With PBEsol, we obtain for a (11-20)-oriented surface of B3AlN4 in P3m1 (film thickness 4.0 Å) an ionization energy of 5.3 eV.

With r2SCAN, we obtain for the (110) surface of WMoSi4 in P4/mmm (6.8 Å film) a mean distance to the nearest neighbour of 2.542 Å, a distance between the film's outermost nuclei of 4.609 Å and a shortest distance between two atoms of 2.512 Å.

Calculations on ζ-Fe2N-type ditungsten carbide with PBEsol yield a lattice constant a of 4.713 Å, a lattice constant b of 6.043 Å, a lattice constant c of 5.182 Å, a density of 17.09 g/cm³, a mean distance to the nearest neighbour of 2.097 Å and a shortest distance between two atoms of 2.097 Å. In experiments on it, a = 4.719, b = 6.017, c = 5.181 Å (single crystal, single-crystal X-ray diffraction, on the paper's own axes). In experiments on W2C (β), the density is 17.34 g/cm³ (X-ray density).

Calculations on LaRu2Al2B in P4/mmm with PBEsol yield a density of states within about 0.4 eV of the Fermi level of 0.407 states/eV per atom.

With PET-MAD-S 1.6 (machine-learned potential), we obtain for neutral Te on the Bi site (Te_Bi) (site 2 of 2) in SnBi4Te7 in P-3m1 (36-atom supercell, elemental reference states) (remark: doubtful: it includes the strain energy of another functional's geometry) a formation energy of 1.3 eV.

With LDA, we obtain for B substituting for Ge in Na2GeO3 in Cmc21 (1 in 6) a net spin moment of the cell of 1 μB and a largest spin moment on one atom of 0.468 μB.

With PBEsol, we obtain for a neutral Ge vacancy defect (Vac_Ge) (site 1 of 3) in Sn3Ge3N8 in Pm (28-atom supercell) a mean outward shift of the defect site's first shell of neighbours of 0.033 Å and a largest shift of a host atom of 0.458 Å.

Calculations on neutral Se on the Te site (Se_Te) in Mo2Se3Te in P3m1 (24-atom simulation cell, -1.5% equibiaxial strain parallel to (0001)) with HSE06@PBE yield a theoretical widest gap near the Fermi level of 1.138 eV and a theoretical gap between filled and empty levels of 1.138 eV. Measurements on Mo2Se3Te (alloy, P63/mmc) find an optical gap of 1.42 eV (1 layer, photoluminescence peak).

Calculations on AlIn in P4/mmm with RPBE yield a volume of 23 Å³/atom.

Calculations on a two-dimensional structure of GeBi2Te4 in R3m (1L) with LDA (remark: doubtful) yield an ionization energy of 4.8 eV.

With r2SCAN, we obtain for substitutional Cu on the Mg site (Cu_Mg) in MgZn3O4 in P3m1 (sublattice concentration 1/4) a substitution energy of 5.1 eV.

Calculations on In substituting for Cd in Mg3CdS4 in R3m (under -1.5% of biaxial strain in the (111) plane, 1 in 4) with HSE06 (remark: doubtful) yield a net spin moment of the cell of 0.957 μB.

Calculations on a (11-20)-oriented surface of copper iron selenide in P3m1 (film thickness 5.9 Å) with MACE-MPA-0 (machine-learned potential) yield a surface energy of 0.2 J/m2.

Calculations on AuAg in R-3m with LDA yield a density of states within about 0.4 eV of the Fermi level of 0.287 states/eV per atom.

Calculations on Ti3MoSi3Ge in Pmm2 (ε_biaxial = -2.4%, strain plane (001) in the ordered-cell basis) with PBE yield a density of states within about 0.4 eV of the Fermi level of 0.628 states/eV per atom.

Calculations on Bi4Te3SSe2 in Pm with optB88-vdW yield a mean electron effective mass of 0.13 m_e.

With PET-OMAD-S (machine-learned potential), we obtain for MgHgZn2S4 in Pm an energy of mixing from HgZnS2 and MgZnS2 in the R3m structure of -0.940 meV/atom.

With AM05, we obtain for a neutral Cr interstitial in Cr2S3 in R-3 (30-atom cell) (remark: doubtful: the moment doesn't fit the electron count, so bands are partly filled on this k-mesh) a net spin moment of the cell of 5.57 μB and a largest spin moment on one atom of 2.480 μB.

With PBE+D3(BJ), we obtain for substitutional Ge on the Ga site (Ge_Ga) (site 1 of 4) in Ga4Te3S in P3m1 (-2% biaxial strain in the (0001) plane, 1/16 doping) a lattice constant a of 3.895 Å, a lattice constant c of 16.49 Å, a mean distance from the doped site to its 4 nearest neighbours of 2.617 Å and a change in volume per atom of -0.639 %.

Calculations on substitutional S on the As site (S_As) (site 1 of 2) in In4PAs3 in Pmm2 (sublattice concentration 1/12) with revPBE (remark: doubtful: it includes the strain energy of another functional's geometry) yield a substitution energy of -0.1 eV.

Calculations on Rb2Cu2Cl3Br3 in Cm with PBE yield a density of states within about 0.4 eV of the Fermi level of 0.626 states/eV per atom.

With PBE, we obtain for a (110)-oriented surface of MgPb in P4/mmm (film thickness 10.4 Å) a density of states within about 0.2 eV of the Fermi level of 0.493 states/eV per atom.

With PBE, we obtain for a (001)-oriented surface of manganese ditelluride in Pa-3 (film thickness 10.1 Å) a work function of 4.6 eV.

With PET-OMat-S (machine-learned potential), we obtain for zinc-blende aluminum phosphide a longitudinal speed of sound in a polycrystal of 7.942 km/s, a transverse speed of sound in a polycrystal of 4.541 km/s and an elastic Debye temperature of 545.4 K. Experimentally, it has a Debye temperature of 687 K (300 K).